Calculated properties

compound & space group & case & method & result & measured \\
\hline
FeB2 & Pnma & at 5 GPa & r2SCAN meta-GGA & average volume per atom 7.0 Å^3/atom & FeB2 (P6/mmm) at ambient pressure: volume = 8.12 Å³/atom (diffraction) \\
wurtzite magnesium telluride & - & +3% shear, axes [11-20] and [0001] & r2SCAN meta-GGA & lowest zone-center optical phonon frequency (negative if imaginary) 41.92 cm-1; isotropic average of the lattice thermal conductivity tensor at 300 K 15.59 W m⁻¹ K⁻¹; lattice thermal conductivity perpendicular to the c axis at 300 K 14.88 W m⁻¹ K⁻¹; lattice thermal conductivity κL along c at 300 K 17.02 W m⁻¹ K⁻¹; average κL at 300 K (isotopically pure) 16.50 W m⁻¹ K⁻¹ & - \\
Sr4PbTe5 & I4/mmm & - & PET-OMat-S (machine-learned potential) & shear modulus (VRH average) 19.78 GPa; modulus of elasticity (Hill average) 49.62 GPa; C11 58.66 GPa; C12 30.83 GPa; C13 11.36 GPa; C33 78.71 GPa & - \\
W3SnSe4Te4 & Pmm2 & on the lattice of W3VSe4Te4 & r²SCAN+rVV10 & average nearest-neighbor distance ⟨dNN⟩ 2.632 Å; ⟨dNN⟩ (Sn site, 6-fold coordination) 2.872 Å & - \\
LiScTe2 & P3m1 & - & r2SCAN meta-GGA & average volume per atom 28.6 Å^3/atom & - \\
NaLiCdTiO4 & I-4 & (001)-plane biaxial strain: +3%, cell clamped out of plane & M08-SO & calculated band gap 6.74 eV & - \\
half-Heusler LuNiSb & F-43m & at 8 GPa & DFT (PBEsol) & shear modulus (VRH average) 80.45 GPa; modulus of elasticity (Hill average) 203.1 GPa; C11 269.3 GPa; C12 78.59 GPa; C44 71.80 GPa & - \\
Ga2AlAs3 & P3m1 & - & PET-MAD-S 1.6+D3(BJ) (machine-learned potential) & average volume per atom 22.5 Å^3/atom & - \\
MgZn4S3Te2 & Imm2 & under uniaxial strain of +1% in the [100] direction & r2SCAN meta-GGA & unit-cell parameter a 4.095 Å; lattice parameter b 4.086 Å; c-axis length 28.40 Å; mass density 4.453 g/cm³; average nearest-neighbor distance ⟨dNN⟩ 2.440 Å; min. Te–1NN distance 2.598 Å & - \\
BiO2 & C2/c & +2% uniaxial strain along [001] & r2SCAN meta-GGA & unit-cell parameter a 12.40 Å; lattice parameter b 5.119 Å; c-axis length 5.719 Å; mass density 9.196 g/cm³; average nearest-neighbor distance ⟨dNN⟩ 2.110 Å; min. O–1NN distance 2.090 Å & BiO2 (C2/c): a = 12.367, b = 5.118, c = 5.567 Å (powder diffraction, on the paper's own axes) \\
Hf4AlN2Te & P-6m2 & - & r2SCAN meta-GGA & mass density 11.42 g/cm³; average nearest-neighbor distance ⟨dNN⟩ 2.430 Å; unit-cell parameter a 3.315 Å; c-axis length 13.69 Å; ⟨dNN⟩ (N site, 6-fold coordination) 2.270 Å & - \\
HfMoB2 & Amm2 & - & DFT (PBEsol) & Voigt-Reuss-Hill Poisson ratio ν_VRH 0.195; longitudinal wave velocity of the polycrystalline aggregate 6.936 km s⁻¹; transverse sound velocity vt of the polycrystalline aggregate 4.268 km s⁻¹; Debye temperature ΘD from the average sound velocity 626.2 K & - \\